DFT (PBE) run on MgPb2SSe2 [P-3m1, trigonal] finished: unit cell dimension a = 4.171 Å, lattice parameter c = 10.35 Å, mass per unit volume = 6.698 g/cc, average nearest-neighbour interatomic distance = 2.899 Å
DFT (PBEsol) run on ferroelectric LiNbO3 [R3c, rhombohedral] finished: unit cell dimension a = 5.134 Å, lattice parameter c = 13.83 Å, mass per unit volume = 4.667 g/cc, average nearest-neighbour interatomic distance = 1.917 Å, minimum first-shell coordination distance d_min of Nb = 1.884 Å, distance from Nb to its farthest first-shell neighbor = 2.115 Å; vs experimental value: a = 5.15 Å (trigonal, 298 K), density = 4.64 g/cm³ (trigonal 3m, single crystal)
r2SCAN meta-GGA run on PdAu4Cu3Sn4 [C2/m, monoclinic], at 3 GPa finished: unit cell dimension a = 5.741 Å, cell length b = 12.97 Å, lattice parameter c = 5.755 Å, mass per unit volume = 12.11 g/cc, average nearest-neighbour interatomic distance = 2.683 Å, minimum first-shell coordination distance d_min of Au = 2.641 Å
DFT (PBEsol) run on InGa2N2Sb [Imm2], -2% biaxial strain in the (001) plane finished: unit cell dimension a = 3.122 Å, cell length b = 11.93 Å, lattice parameter c = 5.346 Å, mass per unit volume = 6.741 g/cc, average nearest-neighbour interatomic distance = 2.139 Å, minimum first-shell coordination distance d_min of Ga = 1.911 Å
DFT (PBE) run on TiGeO4 [P-4m2, tetragonal], at 8 GPa finished: unit cell dimension a = 3.299 Å, lattice parameter c = 5.315 Å, mass per unit volume = 5.296 g/cc, average nearest-neighbour interatomic distance = 1.856 Å, minimum first-shell coordination distance d_min of Ge = 1.854 Å, distance from Ge to its farthest first-shell neighbor = 1.854 Å
DFT (PBE) run on Ba2SrZr2SnO9 [P3m1, trigonal], at 12 GPa finished: unit cell dimension a = 5.801 Å, lattice parameter c = 7.092 Å, mass per unit volume = 6.487 g/cc, average nearest-neighbour interatomic distance = 2.212 Å, minimum first-shell coordination distance d_min of O = 2.034 Å, distance from O to its farthest first-shell neighbor = 2.062 Å
DFT (PBE) run on CoFe [P-6m2] (remark: doubtful) finished: unit cell dimension a = 2.464 Å, lattice parameter c = 3.930 Å, mass per unit volume = 9.225 g/cc, average nearest-neighbour interatomic distance = 2.426 Å, minimum first-shell coordination distance d_min of Fe = 2.426 Å, distance from Fe to its farthest first-shell neighbor = 2.464 Å; vs experimental value: CoFe (wairauite, Pm-3m): density = 8.2 g/cm³
PBE+D3(BJ) run on α-SnO [P4/nmm], +1.6% biaxial strain in the (001) plane finished: unit cell dimension a = 3.899 Å, lattice parameter c = 4.693 Å, mass per unit volume = 6.271 g/cc, average nearest-neighbour interatomic distance = 2.259 Å, minimum first-shell coordination distance d_min of O = 2.259 Å, distance from O to its farthest first-shell neighbor = 2.259 Å; vs experimental value: unstrained SnO (P4/nmm): a = 3.849, c = 4.894 Å (296 K, diffraction), density = 6.45 g/cm³ (given as specific gravity)
DFT (PBE) run on CdHgSTe [P3m1, trigonal], +1% uniaxial strain along [0001] finished: unit cell dimension a = 4.444 Å, lattice parameter c = 7.358 Å, mass per unit volume = 6.236 g/cc, average nearest-neighbour interatomic distance = 2.652 Å, minimum first-shell coordination distance d_min of Cd = 2.557 Å, distance from Cd to its farthest first-shell neighbor = 2.808 Å
DFT (PBE) run on Sc2GaAlN4 [P3m1, trigonal], at 3 GPa finished: unit cell dimension a = 3.348 Å, lattice parameter c = 10.43 Å, mass per unit volume = 3.980 g/cc, average nearest-neighbour interatomic distance = 1.968 Å, mean distance between the scandium site and the 4 closest atoms = 2.061 Å
r2SCAN meta-GGA run on T′-La2PdO4, at 8 GPa finished: unit cell dimension a = 4.015 Å, lattice parameter c = 12.22 Å, mass per unit volume = 7.560 g/cc, average nearest-neighbour interatomic distance = 2.205 Å, minimum first-shell coordination distance d_min of La = 2.353 Å, distance from La to its farthest first-shell neighbor = 2.353 Å; vs experimental value: La2PdO4 (I4/mmm) at ambient pressure: a = 4.055, c = 12.62 Å (diffraction), density = 7.177 g/cm³ (powder, X-ray)
DFT (PBEsol) run on ordered W0.8Mo0.2N [P-6m2, hexagonal] finished: unit cell dimension a = 2.846 Å, lattice parameter c = 14.36 Å, mass per unit volume = 14.86 g/cc, average nearest-neighbour interatomic distance = 2.172 Å, minimum first-shell coordination distance d_min of N = 2.148 Å, distance from N to its farthest first-shell neighbor = 2.208 Å
DFT (PBEsol) run on B2 RhAl, at 10 GPa finished: unit cell dimension a = 2.930 Å, mass per unit volume = 8.572 g/cc, average nearest-neighbour interatomic distance = 2.538 Å, minimum first-shell coordination distance d_min of Rh = 2.538 Å, distance from Rh to its farthest first-shell neighbor = 2.538 Å, volume strain ε_V = -4.173 %; vs experimental value: RhAl (CsCl type, Pm-3m) at ambient pressure: a = 2.986 Å; RhAl (Pm-3m) at ambient pressure: density = 8.1 g/cm³ (X-ray)
DFT (PBEsol) run on CsCuO2 [Cmcm, orthorhombic] finished: unit cell dimension a = 5.260 Å, cell length b = 11.99 Å, lattice parameter c = 5.451 Å, mass per unit volume = 4.415 g/cc, average nearest-neighbour interatomic distance = 2.097 Å, minimum first-shell coordination distance d_min of O = 1.826 Å; vs experimental value: a = 5.22, b = 12.19, c = 5.43 Å (diffraction, on the paper's own axes)
r2SCAN meta-GGA run on ordered Si2.5Ge0.5N4 [Pm, monoclinic] finished: unit cell dimension a = 7.660 Å, cell length b = 2.934 Å, lattice parameter c = 7.685 Å, mass per unit volume = 3.603 g/cc, average nearest-neighbour interatomic distance = 1.736 Å, conventional-cell β = 119.8 degrees
r2SCAN meta-GGA run on vacancy-ordered double perovskite K2SnBr6 [Fm-3m, cubic] finished: unit cell dimension a = 10.63 Å, mass per unit volume = 3.734 g/cc, average nearest-neighbour interatomic distance = 2.870 Å; vs experimental value: a = 10.5 Å (J1_1 (K2PtCl6 type), diffraction); K2SnBr6 (phase not stated): density = 3.783 g/cm³
rev-vdW-DF2 run on ordered W0.25Mo0.75Te2 [P-6m2, hexagonal] finished: unit cell dimension a = 3.534 Å, lattice parameter c = 28.15 Å, mass per unit volume = 8.139 g/cc, average nearest-neighbour interatomic distance = 2.733 Å, minimum first-shell coordination distance d_min of W = 2.737 Å, distance from W to its farthest first-shell neighbor = 2.737 Å
DFT (PBE) run on TiW [Cmmm, orthorhombic], -0.8% biaxial strain in the (010) plane finished: unit cell dimension a = 3.148 Å, cell length b = 4.576 Å, lattice parameter c = 4.451 Å, mass per unit volume = 12.00 g/cc, average nearest-neighbour interatomic distance = 2.726 Å, minimum first-shell coordination distance d_min of W = 2.726 Å
DFT (PBEsol) run on Ru5Cu3 [Im-3m, cubic], at 8 GPa finished: unit cell dimension a = 5.852 Å, mass per unit volume = 11.53 g/cc, average nearest-neighbour interatomic distance = 2.534 Å, minimum first-shell coordination distance d_min of Ru = 2.534 Å, distance from Ru to its farthest first-shell neighbor = 2.534 Å, volume strain ε_V = -2.859 %
DFT (PBE) run on Hf3TaFe8 [P3m1, trigonal] finished: unit cell dimension a = 4.905 Å, lattice parameter c = 7.992 Å
DFT (PBEsol) run on monoclinic BaBiO3 [C2/m] finished: unit cell dimension a = 10.60 Å, cell length b = 6.127 Å, lattice parameter c = 6.192 Å, mass per unit volume = 7.976 g/cc, average nearest-neighbour interatomic distance = 2.258 Å, conventional-cell β = 125.3 degrees; vs experimental value: a = 6.182, b = 6.136, c = 8.663 Å (monoclinic distorted perovskite, ceramic, 300 K, X-ray powder diffraction, on the paper's own axes); BaBiO3 (orthorhombic): density = 7.88 g/cm³
DFT (PBEsol) run on ordered InP0.5Sb0.5 [R3m, rhombohedral], +1.6% biaxial strain in the (11-20) plane finished: unit cell dimension a = 4.419 Å, lattice parameter c = 21.92 Å, mass per unit volume = 5.210 g/cc, average nearest-neighbour interatomic distance = 2.635 Å, minimum first-shell coordination distance d_min of P = 2.567 Å, distance from P to its farthest first-shell neighbor = 2.667 Å
DFT (PBEsol) run on GdGa [Cmcm, orthorhombic], -0.5% biaxial strain in the (001) plane finished: unit cell dimension a = 4.238 Å, cell length b = 10.85 Å, lattice parameter c = 4.100 Å, mass per unit volume = 8.000 g/cc, average nearest-neighbour interatomic distance = 2.813 Å, minimum first-shell coordination distance d_min of Gd = 3.043 Å; vs experimental value: GdGa (Cmcm): a = 4.339, b = 11.01, c = 4.106 Å (on the paper's own axes)
DFT (PBE) run on MgCd2O3 [P-3m1, trigonal], +1% biaxial strain in the (0001) plane finished: unit cell dimension a = 3.275 Å, lattice parameter c = 8.049 Å, mass per unit volume = 6.601 g/cc, average nearest-neighbour interatomic distance = 2.286 Å, minimum first-shell coordination distance d_min of Cd = 2.367 Å, distance from Cd to its farthest first-shell neighbor = 2.393 Å